Computed values

1. orthorhombic Cs₂AgAs (space group Cmcm), neutral antisite Cs on the Ag sublattice (Cs_Ag), simulation box of 32 atoms: RS-DDH computed max. energy gap near E_F 1.423 eV, computed energy gap between occupied and unoccupied states 1.423 eV
2. monoclinic MgCd₂ZnO₄ (space group C2/m): HSE06 hybrid DFT computed max. energy gap near E_F 2.117 eV, computed energy gap between occupied and unoccupied states 2.117 eV
3. monoclinic Tl₂PbZrS₄ (space group C2/c): HSE06 hybrid DFT computed max. energy gap near E_F 1.510 eV, computed energy gap between occupied and unoccupied states 1.510 eV
4. orthorhombic CsGdCdSe₃ (space group Cmcm), neutral Cd vacancy (V_Cd), simulation box of 36 atoms: DD-r²SCANH computed max. energy gap near E_F 2.533 eV, total magnetic moment per cell 40 μ_B, maximum spin magnetic moment on a single atom 6.823 μ_B; vs observed: undoped CsGdCdSe3 (Cmcm): band gap = 2.6 eV (single crystal, (010) face)
5. alpha-molybdic anhydride (space group Pnma): DFT-LDA computed max. energy gap near E_F 1.961 eV, computed energy gap between occupied and unoccupied states 1.961 eV; vs observed: band gap = 3.2 eV (orthorhombic alpha-MoO3)
6. orthorhombic YSc₂InN₄ (space group Cmmm), neutral antisite In on the Sc sublattice (In_Sc), simulation box of 32 atoms: DD-RSH-CAM computed max. energy gap near E_F 2.230 eV, computed energy gap between occupied and unoccupied states 2.230 eV
7. cubic FrK₂As (space group Fm3̄m): B3LYP computed max. energy gap near E_F 1.245 eV, computed energy gap between occupied and unoccupied states 1.245 eV
8. RbPS3 (space group Immm), Sb substituting for P, 1 in 8: PBE0 computed max. energy gap near E_F 3.414 eV, computed energy gap between occupied and unoccupied states 3.414 eV
9. rhombohedral YSc₆InN₈ (space group R3m), neutral antisite In on the Sc sublattice (In_Sc) (site 3 of 6), simulation box of 48 atoms: HSE12 computed max. energy gap near E_F 1.797 eV, computed energy gap between occupied and unoccupied states 1.797 eV
10. RbRuCl6 (space group R-3m): r²SCAN0 computed max. energy gap near E_F 2.755 eV, computed energy gap between occupied and unoccupied states 2.755 eV, maximum spin magnetic moment on a single atom 2.135 μ_B
11. Ga2Al2BAs5 (space group R3m), Ge substituting for Al (site 2 of 2), 1 in 8: HSE06 hybrid DFT computed max. energy gap near E_F 0.733 eV, computed energy gap between occupied and unoccupied states 0.000 eV
12. Ga2GeO5 (space group Pnnm): HSE06 hybrid DFT computed max. energy gap near E_F 4.477 eV, computed energy gap between occupied and unoccupied states 4.477 eV
13. cubic Cs₂PoI₆ (space group Fm3̄m), Hf-on-Po substitution (Hf_Po), sublattice concentration 1/4: BEEF-vdW computed max. energy gap near E_F 1.602 eV, computed energy gap between occupied and unoccupied states 1.602 eV
14. triclinic GaPSe₄ (space group P1̄), S-on-Se substitution (S_Se) (site 2 of 4), sublattice concentration 1/24: HSE06+D3(BJ) computed max. energy gap near E_F 2.036 eV, computed energy gap between occupied and unoccupied states 2.036 eV
15. rhombohedral AuGaS₂ (space group R3̄m): DFT-LDA computed max. energy gap near E_F 0.484 eV, computed energy gap between occupied and unoccupied states 0.484 eV
16. trigonal Ba₂H₃I (space group P3̄m1), neutral Ba vacancy (V_Ba), simulation box of 24 atoms: r²SCAN0 computed max. energy gap near E_F 4.568 eV, computed energy gap between occupied and unoccupied states 4.568 eV
17. Zn4S3Te (space group R3m), neutral S vacancy (site 5 of 6), 48-atom cell: r2SCAN meta-GGA computed max. energy gap near E_F 0.354 eV, computed energy gap between occupied and unoccupied states 0.354 eV
18. La2CdZnAs2O2 (space group P-4m2), neutral F interstitial, 32-atom cell: r²SCAN+rVV10 (remark: doubtful: the cell, or its vacuum, may be too small for this result) computed max. energy gap near E_F 0.810 eV, computed energy gap between occupied and unoccupied states 0.000 eV
19. monoclinic Rb₂KTlI₄ (space group P2/m): HSE06 hybrid DFT computed max. energy gap near E_F 4.285 eV, computed energy gap between occupied and unoccupied states 4.285 eV
20. monoclinic Sn₂Ge₉Si (space group Cm): HISS computed max. energy gap near E_F 0.330 eV, computed energy gap between occupied and unoccupied states 0.330 eV
21. wolframite-type scandium orthotantalate, Se-on-Ta substitution (Se_Ta), sublattice concentration 1/4: DFT (PBEsol) computed max. energy gap near E_F 2.415 eV, computed energy gap between occupied and unoccupied states 0.081 eV
22. triclinic Gd₂Ge₂O₇ (gadolinium digermanate) (space group P1), Sn-on-Ge substitution (Sn_Ge) (site 4 of 4), sublattice concentration 1/8: HISS computed max. energy gap near E_F 5.970 eV, computed energy gap between occupied and unoccupied states 5.970 eV, total magnetic moment per cell 56 μ_B, maximum spin magnetic moment on a single atom 6.945 μ_B
23. orthorhombic Ba₂WO₅ (space group Pnma), Ti-on-W substitution (Ti_W), sublattice concentration 1/4: M05-2X (remark: doubtful) computed max. energy gap near E_F 5.237 eV; vs observed: undoped Ba2WO5 (Pnma): band gap = 3.9 eV (powder, UV-vis diffuse reflectance)
24. trigonal MgZn₃S₄ (space group P3m1): r²SCANh computed max. energy gap near E_F 3.455 eV, computed energy gap between occupied and unoccupied states 3.455 eV; vs observed: Zn0.75Mg0.25S (alloy, P63mc): band gap = 3.95 eV (film, 300 K, optical transmission)
25. orthorhombic Mg₂ZnS₂Se (space group Cmc2₁), Cu-on-Zn substitution (Cu_Zn), sublattice concentration 1/8: HISS computed max. energy gap near E_F 2.416 eV, computed energy gap between occupied and unoccupied states 1.850 eV, total magnetic moment per cell 1 μ_B, maximum spin magnetic moment on a single atom 0.560 μ_B
26. trigonal CaMg₅As₄ (space group P3̄m1), In-on-Mg substitution (In_Mg) (site 1 of 3), sublattice concentration 1/35: HSE06+SOC computed max. energy gap near E_F 0.476 eV, total magnetic moment per cell 0.999 μ_B, maximum spin magnetic moment on a single atom 0.279 μ_B, maximum absolute site-resolved orbital moment m_orb 0.000 μ_B
27. W2MoS4Se2 (space group P-6m2), Cr substituting for Mo, 1 in 4: HSE06+D3(BJ) computed max. energy gap near E_F 1.475 eV, computed energy gap between occupied and unoccupied states 1.475 eV
28. monoclinic Ga₅AlN₅P (space group Cm), C-on-N substitution (C_N) (site 4 of 5), doped with 6.67% carbon: mBJ computed max. energy gap near E_F 1.076 eV, computed energy gap between occupied and unoccupied states 0.000 eV
29. orthorhombic LaAuS₂ (space group Pbcm), neutral Cu at an interstitial site (Cuᵢ), simulation box of 32 atoms: MS1 computed max. energy gap near E_F 1.291 eV, computed energy gap between occupied and unoccupied states 0.000 eV
30. zinc blende ZnS (space group F4̄3m), Si-on-S substitution (Si_S), sublattice concentration 1/16: BEEF-vdW computed max. energy gap near E_F 1.063 eV, computed energy gap between occupied and unoccupied states 0.000 eV; vs observed: undoped ZnS (sphalerite, F-43m): band gap = 3.6 eV
31. stannite Cu₂CdSiTe₄, Ag-on-Cu substitution (Ag_Cu), sublattice concentration 1/8: DFT-LDA computed max. energy gap near E_F 0.293 eV, computed energy gap between occupied and unoccupied states 0.293 eV
32. Cd3Zn5S6Te2 (space group P3m1), P substituting for S (site 2 of 6), 1 in 18: optPBE-vdW computed max. energy gap near E_F 0.464 eV, computed energy gap between occupied and unoccupied states 0.000 eV